Calculated properties

Formula  Symmetry  Method  Result  expt.
monoclinic CoSeO₄·H₂O  C2/c, No. 15  r²SCAN+U  volume 10.7 Å³ per atom  -
PdHg  Cmcm  r2SCAN  volume 18.2 Å³ per atom  PdHg (P4/mmm): volume = 16.91 Å³/atom (diffraction)
monoclinic CoNi₃Zn₂P₂  Pm, No. 6  r2SCAN  volume 12.1 Å³ per atom  -
hexagonal Th₇Co₃  P6₃mc, No. 186  PBE  net spin moment 0.00 μ_B/atom  -
RbGaS2  C2/c  DD-r²SCANH with spin-orbit coupling  calculated Eg 5.36 eV  -
tetragonal Sc₂Mg₇Ti₂Ni₃  P4/mmm, No. 123  PBE  density ρ 3.26 g cm⁻³; energy above the lowest-energy combination of other phases 26 meV atom⁻¹; cohesive energy of the solid 3.29 eV per atom; DOS at EF 0.80 per eV per atom  -
orthorhombic KCu₄Se₄  Cmmm, No. 65  r²SCAN+rVV10  density ρ 4.94 g cm⁻³; energy above the lowest-energy combination of other phases 21 meV atom⁻¹; cohesive energy of the solid 3.55 eV per atom; DOS at EF 0.49 per eV per atom  -
Ag2CuZrF8  P-1  r2SCAN  density ρ 5.12 g cm⁻³; cohesive energy of the solid 4.37 eV per atom  -
Sc2FeSi2  C2/m  r2SCAN  density ρ 4.07 g cm⁻³; energy above the lowest-energy combination of other phases -7 meV atom⁻¹; DOS at EF 0.39 per eV per atom  -
tetragonal Na₂FeP  P4/nmm, No. 129  r2SCAN  volume 21.6 Å³ per atom  -
tetragonal V₂NiBeC₂  P4̄m2, No. 115  r²SCAN+rVV10  calculated Eg 0.00 eV  -
tetragonal Li₆CS  P4/mmm, No. 123  r²SCAN+rVV10  volume 10.7 Å³ per atom  -
trigonal Sc₅Ti₃C₂  P3̄m1, No. 164  PBE  formation energy per atom -0.34 eV per atom  -
Sc3Zr6In  P21/m  r2SCAN  density ρ 5.66 g cm⁻³; energy above the lowest-energy combination of other phases 22 meV atom⁻¹; cohesive energy of the solid 5.00 eV per atom; DOS at EF 0.69 per eV per atom  -
orthorhombic Pb(OH)₂  Pmn2₁, No. 31  r²SCAN+rVV10  density ρ 6.62 g cm⁻³; cohesive energy of the solid 3.80 eV per atom  Pb(OH)2 (phase not stated): density = 5.69 g/cm³
CsTlCd3Te4  Ima2  r²SCAN+rVV10  calculated smallest direct band-gap energy Eg,dir 1.86 eV  -
monoclinic Cs₂NaCuSe₆  C2, No. 5  r²SCAN+rVV10  formation energy per atom -0.69 eV per atom  -
rhombohedral Fe₈Sb  R3̄, No. 148  r2SCAN  maximum on-site magnetic moment 2.74 μB; net magnetization 2.14 T; abs(P(EF)) 35 %; ferromagnetic stabilization energy relative to the lowest competing magnetic order 253 meV per magnetic atom  -
trigonal FeCoAl  P3̄m1, No. 164  r2SCAN  density ρ 6.86 g cm⁻³; cohesive energy of the solid 4.60 eV per atom  -
hexagonal CeNiP  P6₃/mmc, No. 194  r2SCAN  formation energy per atom -1.27 eV per atom  -
K3VCl5  P63/mcm  r²SCAN+rVV10  formation energy per atom -2.08 eV per atom  -
monoclinic U₂TaC₂  C2/m, No. 12  r2SCAN  density ρ 15.85 g cm⁻³; energy above the lowest-energy combination of other phases 40 meV atom⁻¹; cohesive energy of the solid 7.26 eV per atom; DOS at EF 0.83 per eV per atom  -
tetragonal NaMnF₄  I4̄2m, No. 121  r²SCAN+U+rVV10  calculated Eg 3.23 eV  -
Si4HBr  P3m1  optB86b-vdW  density ρ 2.53 g cm⁻³; energy above the lowest-energy combination of other phases 43 meV atom⁻¹  -
double perovskite Ba₂NiMoO₆  -  r2SCAN  density ρ 6.69 g cm⁻³; energy above the lowest-energy combination of other phases -34 meV atom⁻¹; cohesive energy of the solid 5.66 eV per atom  -
hexagonal YMn₃B₂  P6/mmm, No. 191  r2SCAN  DOS at EF 0.58 per eV per atom  -
rhombohedral La₂Ir₃Si  R3̄m, No. 166  PBE  G 35.9 GPa; Young's modulus of elasticity 100 GPa  -
tetragonal AgZn₂InS₄  I4̄, No. 82  HSE06  calculated smallest direct band-gap energy Eg,dir 2.14 eV  -
hexagonal NbCoBe₄  P6/mmm, No. 191  r2SCAN  maximum on-site magnetic moment 0.65 μB; net magnetization 0.18 T; abs(P(EF)) 5 %; ferromagnetic stabilization energy relative to the lowest competing magnetic order 0.0 meV per magnetic atom  -
tetragonal Li₂MgTiO₄  I4/mmm, No. 139  r2SCAN  formation energy per atom -2.80 eV per atom  -
monoclinic FeTe  C2/m, No. 12  r²SCAN+rVV10  density ρ 5.95 g cm⁻³; cohesive energy of the solid 3.78 eV per atom; DOS at EF 0.15 per eV per atom  FeTe (P4/nmm): density = 6.8 g/cm³, cohesive energy = 650 kJ/mol (heats of formation)
Cs2ZnCl2F2  Pnma  r²SCAN+rVV10  volume 25.6 Å³ per atom  -